At the DFT (r2SCAN) level, CaO (P63/mmc) (-0.75% biaxial strain in the (0001) plane) shows a strain energy E_s of 1.359 meV per atom and a direction-averaged in-plane stress σ_ip (positive for tension) of -2.144 GPa.
At the DFT-PBEsol level, Y2TiMoO8 (No. 82) shows a static dielectric constant ε_0 of 19.2.
According to DFT-PBEsol, LuAg2 (No. 139) has an average volume per atom of 19.5 A^3/atom.
At the PET-OMat-S (machine-learned potential) level, Cr2PtAu5 (No. 139) shows an elastic constant C44 of 53.91 GPa, a ν_H of 0.375, a longitudinal wave velocity of the polycrystalline aggregate of 3.185 km/s, a transverse wave speed c_T in a polycrystalline solid of 1.422 km/s and a Θ_D (elastic) of 186.2 K.
According to DFT (r2SCAN), Mg2HfZrCu4 (No. 123) has a N(E) within ~0.2 eV of E_F of 0.425 states/eV per atom.
According to hybrid DFT (HSE06), NaLiAu2F8 (C2/m) (remark: without LO-TO splitting) has a highest-frequency Γ mode without LO–TO splitting of 619 cm⁻¹.
At the hybrid DFT (HSE06) level, Be2Si2PAs3 (No. 5) shows an electron band mass of 0.35 m₀.
According to MS0, Li5PO (No. 123) has an electron band mass of 0.51 m₀.
According to B3PW91, half-Heusler LiCdSb has a calculated minimum direct band gap of 1.363 eV.
At the DFT (r2SCAN) level, CaLiPb (I4/mmm) shows a lowest q = 0 optical phonon frequency ν_opt (minus sign if imaginary) of 37.78 cm⁻¹.
According to revTPSS, Mg5SeS2Te2 (No. 44) has an electron band mass of 0.23 m₀.
At the GAM level, LiSrP (No. 129) shows a lowest q = 0 optical phonon frequency ν_opt (minus sign if imaginary) of 93.01 cm⁻¹.
According to DFT-PBEsol, LiNa2BiBr6 (No. 146) has a lowest q = 0 optical phonon frequency ν_opt (minus sign if imaginary) of 44.75 cm⁻¹, a mean electronic dielectric constant ε_∞ of 3.522, an isotropically averaged refractive index n(λ → ∞) of 1.877 and a birefringence n_∥ − n_⊥ relative to the optic axis of -0.168.
According to DFT (r2SCAN), Hg2Zn3SeTe4 (No. 160) has a lowest q = 0 optical phonon frequency ν_opt (minus sign if imaginary) of 19.22 cm⁻¹, a lattice thermal conductivity at room temperature, averaged over x, y and z of 1.207 W/mK, a κ_L perpendicular to c at room temperature of 1.554 W/mK and an average lattice thermal conductivity of the isotopically pure crystal at room temperature of 1.228 W/mK.
At the DFT (r2SCAN) level, BeZnCd2S4 (No. 111) shows a ρ of 4.274 g/cm³, a mean NN distance of 2.273 Å, a cell length a of 5.430 Å, a c lattice constant of 5.633 Å, a mean interatomic distance between cadmium and its 4 nearest neighbouring atoms of 2.521 Å and a mean interatomic distance between zinc and its 4 nearest neighbouring atoms of 2.358 Å.
At the hybrid DFT (HSE06) level, Cu2YGaSe4 (No. 121) shows an enthalpy of formation of -0.95 eV per atom.
At the hybrid DFT (HSE06) level, MgScNO (No. 123) (uniaxially strained by -1.2% along [001]) shows a calculated minimum direct band gap of 1.988 eV.
At the DFT (LDA) level, Mn (R-3m) (+2% biaxial strain in the (0001) plane) shows a N(E) within ~0.2 eV of E_F of 1.453 states/eV per atom, a mean carrier speed at the Fermi energy of 2.884 10⁵ m/s, a strain energy E_s of 15.34 meV per atom and a direction-averaged in-plane stress σ_ip (positive for tension) of 11.75 GPa.
At the hybrid DFT (HSE06) level, La2Ag6AlGa3 (P-6m2) shows an average volume per atom of 20.6 A^3/atom.
At the hybrid DFT (HSE06) level, MgZnCdSSe2 (No. 9) shows a ρ of 4.368 g/cm³, a mean NN distance of 2.444 Å, a cell length a of 12.39 Å, a cell parameter along the b axis of 7.152 Å, a c lattice constant of 6.728 Å and a conventional-cell β of 90.20 degrees.
According to rev-vdW-DF2, NbAs (No. 109) (under biaxial strain of +2.4% in the (100) plane) has a calculated VBM–CBM gap of 0.00 eV. Measurements on unstrained NbAs (I41md) find a band gap of 0 eV (metallic, no gap).
At the DFT (LDA) level, TiNiSi4 (C2/m) shows a N(E) within ~0.4 eV of E_F of 0.357 states/eV per atom.
According to HSE06+D3, PF5 (P63/mmc) (at 1.5 GPa) has a lowest q = 0 optical phonon frequency ν_opt (minus sign if imaginary) of 42.77 cm⁻¹.
According to optB86b-vdW, Ta3VW2C3 (No. 156) has an average volume per atom of 12.9 A^3/atom.
According to hybrid DFT (HSE06), KTaAs2 (No. 122) has a calculated VBM–CBM gap of 0.98 eV.
According to hybrid DFT (HSE06), ScGaAl2N4 (No. 65) (+1.5% strain along the [100] axis, no transverse cell relaxation) has a calculated VBM–CBM gap of 3.40 eV.
At the vdW-DF3-opt1 level, HfZrS2Te2 (P-3m1) shows a calculated VBM–CBM gap of 0.00 eV.
According to DFT-PBEsol, Ta3Mn2Fe (No. 123) has a ρ of 14.17 g/cm³, a mean NN distance of 2.615 Å, a cell length a of 3.030 Å, a c lattice constant of 9.044 Å and a mean distance d_avg of the 8 nearest atoms from the Ta site of 2.620 Å.
According to hybrid DFT (HSE06), TaW2MoCo2 (No. 42) has a calculated VBM–CBM gap of 0.00 eV.
According to DFT (LDA), Sr6AsN (No. 12) (uniaxially strained by -3% along [100]) has a N(E) within ~0.2 eV of E_F of 0.737 states/eV per atom, a strain energy E_s of 4.299 meV per atom and a tension-positive uniaxial stress of -1.313 GPa.
At the DFT (r2SCAN) level, TiWRu2 (No. 63) shows an average volume per atom of 14.6 A^3/atom.
At the DFT (r2SCAN) level, TlAsF6 (No. 148) (under biaxial strain of +1.5% in the (11-20) plane) shows a lowest q = 0 optical phonon frequency ν_opt (minus sign if imaginary) of 40.85 cm⁻¹, a mean electronic dielectric constant ε_∞ of 2.338 and an isotropically averaged refractive index n(λ → ∞) of 1.529.